r²SCAN gives δ′-dititanium nitride a V/N of 13 Å3/atom. As measured, Ti2N (I41/amd) has a volume of 12.58 Å³/atom (diffraction).
rVV10 gives C2N2Se4 (space group P2_1/c, #14) (remark: without LO-TO splitting) a maximum zone-center phonon frequency (no LO-TO splitting) of 2106 cm^-1.
r²SCAN+rVV10 predicts that P4SO6 (space group P2_1/c, #14) (under 2 GPa pressure) has an effective mass of electrons of 1.20 m_0.
r²SCAN gives CoCu8 (space group I4/mmm) a volumetric mass density of 9.090 g/cc, an avg. NN distance r_NN of 2.532 angstrom, a lattice parameter a of 7.597 angstrom, a c of 3.591 angstrom and an average distance from the Co site to its 12 nearest neighbors of 2.535 angstrom.
GGA-PBEsol predicts that Zr5NbC5 (space group C2/m, #12) (+0.75% uniaxial deformation along [001]) has a V/N of 14 Å3/atom.
GGA-PBEsol predicts that Mn2Au3 (space group I4/mmm) (remark: doubtful) has a MAE (positive for easy axis) of 0.041 meV per atom and a K_MCA (> 0 for an easy axis) of 0.414 MJ/m³.
mTASK predicts that InGaS3 (space group Cmc2_1, #36) (+2.4% biaxial (010) strain at constant perpendicular cell length) has a calculated min. direct gap of 2.987 eV. In the lab, unstrained InGaS3 (P61) shows a band gap of 2.73 eV (imaging spectroscopic ellipsometry).
r²SCAN predicts that In4Sn4SbAs3 (space group P-43m) has a V/N of 30 Å3/atom.
DFT-LDA predicts that NbS (niobium monosulfide) (space group I4_1md, #109) has a V/N of 15 Å3/atom. Measurements on NbS (P-6m2) find a volume of 15.55 Å³/atom (diffraction).
GGA-PBEsol predicts that NbWGe2Si2 (space group C2/m, #12) (-1.6% isotropic strain within the (001) plane) has a V/N of 14 Å3/atom.
HSE gives fluorite-type SnO2 (space group Fm-3m) a ΔE relative to Pbcn of 282.6 meV per atom.
DFT-LDA gives Ir5Ru7 (space group P3m1, #156) a mean density of states in a window of roughly ±0.4 eV centred on E_F of 0.859 states/eV per atom.